{"formula": "Ge1 In1", "sg": "P4/mmm", "xc": "DFT-r2SCAN", "density of states N(E) averaged over approximately E_F ± 0.2 eV [states/eV per atom]": 0.466, "average electron speed at the Fermi level [10⁵ m/s]": 12.67}
{"formula": "ordered In0.5Ga0.5P0.5As0.5", "sg": "P2221", "xc": "PET-OMAD-S (machine-learned potential)", "atomic volume [Å^3/atom]": 24.0}
{"formula": "Cs2MgI3Br", "sg": "Immm", "xc": "DFT-r2SCAN", "remark": "doubtful", "hole effective mass (harmonic mean over directions) [m_e]": 3.255}
{"formula": "HfTeH2", "sg": "R3m", "xc": "PBEsol0", "calculated band gap [eV]": 1.34}
{"formula": "Cu1 Rh2 Ta1", "sg": "P4/mmm", "xc": "rSCAN", "remark": "doubtful: it includes the strain energy of another functional's geometry", "formation energy from the elements [eV atom⁻¹]": -0.48}
{"formula": "SrLaPt2As2", "sg": "P-3m1", "xc": "DFT-PBEsol", "bulk modulus K [GPa]": 93}
{"formula": "Al2 Ga3 N4 P1", "sg": "R3m", "xc": "DFT-HSE06", "atomic volume [Å^3/atom]": 12.5}
{"formula": "Zn2SiO4 phase II", "xc": "r²SCAN+D3(BJ)-ATM", "atomic volume [Å^3/atom]": 11.2, "experiment": "Zn2SiO4 (R-3): volume = 12.46 Å³/atom (diffraction)"}
{"formula": "F5 Li2 O1 W1", "sg": "Cm", "xc": "DFT-HSE06", "atomic volume [Å^3/atom]": 10.8}
{"formula": "Ag2 F5 Sc1", "sg": "Immm", "xc": "DFT-r2SCAN", "electron effective mass [m_e]": 0.63}
{"formula": "CN6O", "sg": "Pnma", "xc": "B3LYP", "calculated smallest valence-to-conduction band gap at the same k-point [eV]": 5.324}
{"formula": "Sc3Pt2Al", "sg": "Immm", "case": "-2% biaxial strain in the (001) plane", "xc": "r²SCAN+SOC", "atomic volume [Å^3/atom]": 18.5}
{"formula": "Ti3Ru", "sg": "P4/mmm", "xc": "DFT-r2SCAN", "atomic volume [Å^3/atom]": 15.8}
{"formula": "ordered Sc0.25In0.25Al0.5N", "sg": "R-3m", "xc": "SCAN", "formation energy from the elements [eV atom⁻¹]": -1.18}
{"formula": "Ge1 Ni1 O6 Y2", "sg": "R-3", "xc": "GW (G0W0@r²SCAN)", "calculated band gap [eV]": 4.86}
{"formula": "Hf1 Se2", "sg": "P21/c", "xc": "DFT-r2SCAN", "remark": "without LO-TO splitting", "ω_max(Γ) [cm-1]": 245}
{"formula": "Ag1 O4 P1 Zn1", "sg": "I-4", "xc": "r²SCAN+D3(BJ)", "total (electronic + ionic) dielectric constant": 6.6}
{"formula": "Hg3 K6 O1", "sg": "C2/m", "case": "at p = 3 GPa", "xc": "DFT-PBEsol", "lowest optical-branch frequency at the BZ center (negative for an imaginary mode) [cm-1]": 13.51}
{"formula": "Hf1 Ni2 P2", "sg": "P-3m1", "xc": "DFT-HSE06", "formation energy from the elements [eV atom⁻¹]": -0.93}
{"formula": "Al2 N4 Sc1 Y1", "sg": "P2/m", "case": "biaxially strained by +1.2% in the (001) plane", "xc": "DFT-r2SCAN", "calculated smallest valence-to-conduction band gap at the same k-point [eV]": 1.172}
{"formula": "Bi1 Br6 Cs1 Zn1", "sg": "P312", "case": "constrained to the CsCdBiBr6 lattice", "xc": "SOGGA", "total (electronic + ionic) dielectric constant": 11.0}
{"formula": "ordered Zr0.5Hf0.5V2", "sg": "F-43m", "case": "constrained to the ZrV4W lattice", "xc": "rev-vdW-DF2", "remark": "doubtful: the average over energy may be far from the value at the Fermi level itself, and can even change the other way", "density of states N(E) averaged over approximately E_F ± 0.2 eV [states/eV per atom]": 1.681}
{"formula": "Ag1 Hg1 Li1 S4 Si1", "sg": "I-4", "xc": "mTASK", "electron effective mass [m_e]": 0.34}
{"formula": "Ba1 Cd1 O2", "sg": "P3121", "xc": "mBEEF", "calculated band gap [eV]": 2.25}
{"formula": "Hf1 O3 Sn1", "sg": "P21/m", "xc": "PET-OMat-S (machine-learned potential)", "Hill shear modulus [GPa]": 50.47, "isotropic Young's modulus in the Voigt–Reuss–Hill (VRH) scheme [GPa]": 124.9, "Poisson's ratio (Hill)": 0.238, "polycrystalline longitudinal sound velocity [km/s]": 4.341, "transverse acoustic velocity v_T in polycrystalline form [km/s]": 2.546, "Debye characteristic temperature from elastic data [K]": 342.9}
{"formula": "ordered Ba0.5Sr0.5Ga2O4", "sg": "P-31m", "xc": "MACE-MPA-0 (machine-learned potential)", "atomic volume [Å^3/atom]": 15.2}
{"formula": "Co1 F6 Na1", "sg": "R-3", "xc": "DFT-HSE06", "magnetic moment per atom [μB/atom]": 0.25}
{"formula": "NaSrP", "sg": "F-43m", "xc": "DFT-r2SCAN", "unit-cell edge length a [Å]": 7.035, "D_calc [g/cm³]": 2.701, "⟨d_NN⟩ [Å]": 3.046}
{"formula": "F1 La1 Se1", "sg": "P63mc", "xc": "SCAN", "electron effective mass [m_e]": 1.46}
{"formula": "Heusler AuAgZn2", "case": "constrained to the ScAgZn2 lattice", "xc": "r²SCAN-L", "density of states N(E) averaged over approximately E_F ± 0.2 eV [states/eV per atom]": 0.248, "average electron speed at the Fermi level [10⁵ m/s]": 14.04}
{"formula": "Al2 Au1 Pd1 Ta2", "sg": "C2/m", "xc": "EAM (force field)", "remark": "doubtful: it relaxed to a cell whose proportions differ from the given one's by over 8%", "Hill shear modulus [GPa]": 37.93, "isotropic Young's modulus in the Voigt–Reuss–Hill (VRH) scheme [GPa]": 105.0, "Poisson's ratio (Hill)": 0.384, "polycrystalline longitudinal sound velocity [km/s]": 4.174, "transverse acoustic velocity v_T in polycrystalline form [km/s]": 1.813, "Debye characteristic temperature from elastic data [K]": 235.9}
{"formula": "F6 Ir1 Na1", "sg": "R-3", "xc": "optB88-vdW", "remark": "doubtful: it includes the strain energy of another functional's geometry", "formation energy from the elements [eV atom⁻¹]": -1.99}